Simulation summary

Calculations on Hf$_{2}$TiMoSi$_{8}$ (space group No. 3) with SevenNet-0 (machine-learned potential) yield a ΔE$_{f}$ of -0.55 eV/atom.
Calculations on ordered InP$_{0.8}$As$_{0.2}$ (space group No. 119) with GGA-PBE yield a theoretical lowest direct band-gap energy E$_{dir}$ of 0.208 eV.
With MACE-MPA-0 (machine-learned potential), we obtain for ordered In$_{0.75}$Al$_{0.25}$P (space group No. 8) a volume per atom of 25.1 Å³/atom.
With GGA-PBE, we obtain for a neutral v$_{\mathrm{As}}$ center in cubic GaAs (32-atom simulation cell) an avg. 1NN radial relaxation around the defect (+ outward, − inward) of -0.127 Å and a maximum displacement of a host atom from its unrelaxed position of 0.510 Å.
With LDA, we obtain for a neutral Ga vacancy (site 3 of 3) in InGa3TeSe3 (space group P3m1) (under +2% of biaxial strain in the (0001) plane (on the ordered crystal's own axes), 32-atom cell, from the pure elements) (remark: doubtful: it includes the strain energy of another functional's geometry) an E$_{f}$ of 2.71 eV.
Calculations on CaF2-type NiSi$_{2}$ with LAK yield a D(E) averaged from about 0.4 eV below to about 0.4 eV above E$_{F}$ of 0.263 states/eV per atom.
Calculations on a neutral Co$_{\mathrm{Ge}}$ center (next to 3 Co and 6 Ti) in Ti$_{3}$Co$_{3}$Ge$_{2}$Si (space group No. 143) (27-atom supercell, referenced to the pure elements) with r²SCAN+rVV10 yield an E$_{f}$ of 2.16 eV.
Calculations on a sheet of MoReS4 (space group C2/m) (2 layers) with r²SCAN yield a D(E) averaged from about 0.2 eV below to about 0.2 eV above E$_{F}$ of 0.439 states/eV per atom.
With GGA-PBE, we obtain for WMoTe4 (space group Pmmn) (remark: doubtful) an average electron effective mass of 0.47 m₀.
Calculations on HfO2 (space group Pbca) with HSE06@PBE yield a theoretical lowest direct band-gap energy E$_{dir}$ of 5.875 eV. Measurements on HfO2 (monoclinic, P21/c) find a smallest direct gap of 5.61 eV (powder, 300 K, diffuse reflectance).
With MACE-MPA-0 (machine-learned potential), we obtain for ZnSnO3 (space group C2/m) a volume per atom of 13.2 Å³/atom.
Calculations on CuAu-ordered AgInSe$_{2}$ with GGA-PBEsol yield a second-order elastic constant C$_{44}$ of 20.15 GPa, a Poisson's ratio (Voigt–Reuss–Hill average) of 0.380, a longitudinal acoustic velocity (polycrystalline average) of 3.558 km/s, a speed of sound (shear waves, polycrystal) of 1.566 km/s and a Debye temperature derived from elastic moduli of 174.9 K. Experimentally, AgInSe2 (I-42d) has a longitudinal speed of sound of 3.3 km/s (by ultrasonic resonance interference, on a polycrystal) and a transverse speed of sound of 1.51 km/s (by ultrasonic resonance interference, on a polycrystal). Experimentally, AgInSe2 (chalcopyrite, I-42d) has a Debye temperature of 138 K (single crystal).